Calculated properties

Task: estimate the DFT (PBEsol) result for ScNi$_{4}$Zn in F$\bar{4}$3m, No. 216 (+0.75% (001) biaxial strain).
Answer: computed band gap 0.0 eV

Task: estimate the HSE06 hybrid DFT result for K$_{7}$Li$_{5}$Sb$_{4}$O$_{16}$ in P2, No. 3.
Answer: computed band gap 4.0 eV

Task: estimate the r2SCAN+SOC result for Pt$_{5}$Cu in P4/mmm, No. 123.
Answer: computed band gap 0.0 eV

Q: What does SCAN give for KCaNb$_{2}$O$_{6}$ in Cmmm, No. 65 (+4.5% [010]/[001] shear strain)?
A: The computed band gap is 0.0 eV.

Experimentally, unstrained Nb2AlC (P63/mmc) has a band gap of 0 eV (a metal, no gap).
Q: What does r2SCAN meta-GGA give for Nb$_{2}$AlC in P6$_{3}$/mmc, No. 194 (in the unit cell of Zr$_{2}$AlC)?
A: The computed band gap is 0.0 eV.

Q: What does mBJ give for CuZnHgBS$_{4}$ in I$\bar{4}$, No. 82?
A: The computed band gap is 1.2 eV.

Q: What does DFT (PBEsol) give for Sr$_{2}$Pd$_{2}$SiGe$_{5}$ in Amm2, No. 38?
A: The computed band gap is 0.0 eV.

Q: What does evGW0@r2SCAN give for CaGe$_{2}$O$_{5}$ in P$\bar{1}$, No. 2?
A: The computed band gap is 5.4 eV.